Computed values

In the lab, FeAsSe (P21/c) shows a band gap of 0.6 eV (Arrhenius slope of resistivity). With SCAN0, we obtain for arsenopyrite-type FeAsSe a calculated band gap of 1.87 eV. Calculations on La$_{2}$Ge$_{2}$Te$_{7}$ in C2/m with DFT (PBEsol) yield a calculated band gap of 0.00 eV. With HISS, we obtain for CuAuInAlTe$_{4}$ in I-4 (biaxially strained by -1.6% in the (110) plane) a calculated band gap of 1.11 eV. With sX-LDA, we obtain for Li$_{2}$BeSiTe$_{4}$ in P1 a calculated band gap of 0.80 eV. With r2SCAN0, we obtain for Sn$_{3}$SeTe$_{2}$ in C2/c a calculated band gap of 0.42 eV. With DFT-LDA, we obtain for CaPbSn$_{2}$O$_{6}$ in Pmm2 (P = 12 GPa) a calculated band gap of 1.92 eV. Calculations on barium zincate (BaZnO$_{2}$) in P3$_{1}$21 (biaxially strained by -0.8% in the (10-10) plane) with DSH yield a calculated band gap of 5.20 eV. Calculations on HfTiSe$_{2}$Te$_{2}$ in P-3m1 with HSE06+D3(BJ) yield a calculated band gap of 0.00 eV. When ScRu2 (C14, P63/mmc) is measured, the band gap is 0 eV (a metal, no gap). Calculations on ScRu2 in Fd-3m with DFT (PBEsol) yield a calculated band gap of 0.00 eV. With r2SCAN+rVV10, we obtain for CdPtSn in F-43m (on the lattice of MgPtSn) a calculated band gap of 0.00 eV. With DFT-LDA, we obtain for Hf$_{4}$CdC$_{2}$As in P-6m2 a calculated band gap of 0.00 eV. Calculations on SnGe4Se5 in C2/m (-0.5% uniaxial strain along [100]) with rVV10 yield a calculated band gap of 0.00 eV. With HSE06 hybrid DFT, we obtain for tantalum diarsenide (TaAs$_{2}$) in C2/m (biaxially strained by -1% in the (001) plane) a calculated band gap of 0.00 eV. Calculations on Ti$_{8}$Cr in I4/mmm with PBEsol+DMFT yield a calculated band gap of 0.00 eV. Calculations on AlBiO3 in C2/m (on the lattice of ScBiO3) with HSE06 hybrid DFT yield a calculated band gap of 4.06 eV. With rVV10, we obtain for C$_{24}$H$_{16}$F$_{4}$I$_{2}$N$_{2}$ in P-1 (+2.4% strain applied along the [010] axis) a calculated band gap of 3.03 eV. With PBE0, we obtain for TiPt$_{2}$S$_{5}$Se in Cm (+1.5% strain applied along the [100] axis) a calculated band gap of 2.06 eV. With HISS, we obtain for Y2RePt3Si4 in P-4m2 (+4.5% biaxial strain in the (001) plane, other dimensions held) a calculated band gap of 0.00 eV. With r2SCAN meta-GGA, we obtain for ZrIrCuAl in P-43m a calculated band gap of 0.00 eV. Calculations on cubic rubidium cadmium trifluoride with GW (G₀W₀@r2SCAN) yield a calculated band gap of 6.43 eV. Calculations on In3Ga2P2As3 in Imm2 (-3.6% biaxial strain in the (010) plane) with TPSSh yield a calculated band gap of 0.83 eV. Calculations on In$_{4}$BiSe$_{3}$ in I4/mmm (same cell size and shape as In$_{4}$BiTe$_{3}$) with DFT-LDA yield a calculated band gap of 0.00 eV. Measurements on Cs2O (phase not stated) find a band gap of 2.0 eV (film, n-doped surface layer). Calculations on Cs2O in R-3m (on the lattice of Rb2O) with DFT (PBEsol) yield a calculated band gap of 1.20 eV. Calculations on ScPt$_{5}$Sb in P4/mmm (+2.4% strain applied along the [100] axis) with HISS+SOC yield a calculated band gap of 0.00 eV. With BLYP, we obtain for CoFe$_{2}$Zn in P4mm a calculated band gap of 0.00 eV. Experiment gives unstrained Mg3N2 (anti-bixbyite, Ia-3) a band gap of 2.8 eV. Calculations on anti-La2O3-type magnesium nitride (biaxially strained by -1.5% in the (11-20) plane) with HSE06 hybrid DFT yield a calculated band gap of 2.95 eV. Calculations on gahnite (zinc aluminate) (applied [001]–[110] shear of +3%) with GW (G₀W₀@r2SCAN) yield a calculated band gap of 6.75 eV. Calculations on MgCu$_{2}$WN$_{4}$ in I-42m with HSE06 hybrid DFT yield a calculated band gap of 0.00 eV. With HSE06+D3(BJ), we obtain for TaSn2SSe5 in P3m1 (-2.25% biaxial strain in the (0001) plane) a calculated band gap of 0.00 eV. Calculations on Mn$_{2}$CoAl in F-43m (under biaxial strain of +1.5% in the (110) plane, other dimensions fixed) with HSE06 hybrid DFT yield a calculated band gap of 0.00 eV. Calculations on tetragonal diplatinum silicide (-2% strain applied along the [110] axis) with DFT-LDA yield a calculated band gap of 0.00 eV. Calculations on CdCrRh$_{2}$ in P4/mmm with HSE06 hybrid DFT yield a calculated band gap of 0.00 eV.